First-principles data

According to r²SCAN, Sr2IrRuFe2Ge4 (space group C222) has a volume of 19 Å³ per atom.

At the LDA level, GaAlIn2Te4 (space group P1, triclinic) shows a formation energy of -0.3 eV per atom.

At the GGA-PBEsol level, Bi2LaO4Br (space group P4/mmm, tetragonal) ([100] axis strained uniaxially by +1.6%) shows a static dielectric constant of 35.

At the LDA level, GaSeI (space group P21/m, monoclinic) shows a hole mass (harmonic mean over directions) of 0.460 m_e.

At the PBE0 level, Hg2LiBSe4 (space group I-4, tetragonal) (-1.5% isotropic strain within the (001) plane) (remark: without LO-TO splitting) shows a highest zone-center phonon frequency of 597 cm⁻¹.

At the r²SCAN level, Al5As3Sb2 (space group Imm2) (+3% biaxial strain in the (001) plane) shows a volume of 26 Å³ per atom.

At the LDA level, Be2CuGaSe4 (space group I-42m) shows a hole mass (harmonic mean over directions) of 0.346 m_e.

According to GGA-PBEsol, GaIn2Sc2N5 (space group R-3m, rhombohedral) has a bulk modulus of 200 GPa.

According to HISS, Al3CuPt2Y3 (space group P-62m, hexagonal) has a theoretical band gap of 0.0 eV.

At the MACE-MPA-0 (machine-learned potential) level, In4ScN5 (space group I-4m2, tetragonal) shows a lowest optical phonon at the zone centre (negative if imaginary) of 71.80 cm⁻¹.

According to PET-OMat-S (machine-learned potential), Ga4Zn3Y (space group P4/mmm, tetragonal) has a formation energy of -0.2 eV per atom.

According to HSE, Sr9Te2Se (space group C2/m, monoclinic) has a density of states within about 0.4 eV of the Fermi level of 0.660 states/eV per atom.

According to MS1, SnMoW6 (space group Pm-3, cubic) has a volume of 16 Å³ per atom.

According to r²SCAN, AlY2Cu3O6 (space group C2/m, monoclinic) has a volume of 13 Å³ per atom.

At the PET-OMat-S+D3(BJ) (machine-learned potential) level, In5PSb4 (space group I-4, tetragonal) shows a shear modulus (Hill average) of 20.23 GPa, a Young's modulus (Hill average) of 52.81 GPa, an elastic constant C11 of 66.88 GPa, an elastic constant C12 of 31.44 GPa, an elastic constant C13 of 37.25 GPa and an elastic constant C33 of 61.59 GPa.

At the PET-OMat-S (machine-learned potential) level, Al2NiCo2 (space group R3m, rhombohedral) shows a formation energy of -0.4 eV per atom.

At the MACE-MPA-0 (machine-learned potential) level, AuPtRuV (space group Pmmm, orthorhombic) (-3% isotropic strain within the (100) plane) shows an energy relative to the unstrained cell of 31.96 meV/atom and a mean in-plane stress, positive in tension of -12.41 GPa.

According to r2SCAN-L, ZnTi3B4 (space group Pmmm, orthorhombic) has a density of states within about 0.2 eV of the Fermi level of 0.198 states/eV per atom.

According to vdW-DF-cx, NaAsS2 (space group R-3m) has a volume of 21 Å³ per atom. Measurements on NaAsS2 (P21/c) find a volume of 23.00 Å³/atom (diffraction).

At the r²SCAN level, Ag2CuCa3 (space group P4/mmm, tetragonal) shows a resistivity at 300 K of 13 μΩ cm.

According to HSE12s+SOC, SrCu2Te2 (space group I4/mmm) (+2.4% uniaxial strain along [100]) has a volume of 25 Å³ per atom.

According to r²SCAN, BeHF (space group I212121, orthorhombic) (-2% isotropic strain within the (100) plane) has a lattice constant a of 4.061 Å, a lattice constant b of 4.420 Å, a lattice constant c of 6.663 Å, a density of 1.612 g/cm³, a mean distance to the nearest neighbour of 1.471 Å and a shortest distance from F to its first shell of neighbours of 1.544 Å.

At the PET-OMAD-S (machine-learned potential) level, HgMgO2 (space group P63/mmc, hexagonal) shows a lowest optical phonon at the zone centre (negative if imaginary) of -41.42 cm⁻¹.

At the PET-OMat-S (machine-learned potential) level, PbTl2Cl6 (space group P-3m1, trigonal) shows a volume of 34 Å³ per atom.